Calculated properties

Formula, Symmetry, Case, Functional, Remark, Highest zone-center phonon [cm-1], lab value
AlSb, P63/mmc, -2% biaxial strain in the (0001) plane, PBEsol, without LO-TO splitting, 232, unstrained AlSb (F-43m): highest zone-centre phonon 319 cm⁻¹ (infrared reststrahlen reflectivity)
BaO, P63/mmc, started as wurtzite, PBEsol, without LO-TO splitting, 253, BaO (Fm-3m): highest zone-centre phonon 146 cm⁻¹ (infrared TO mode)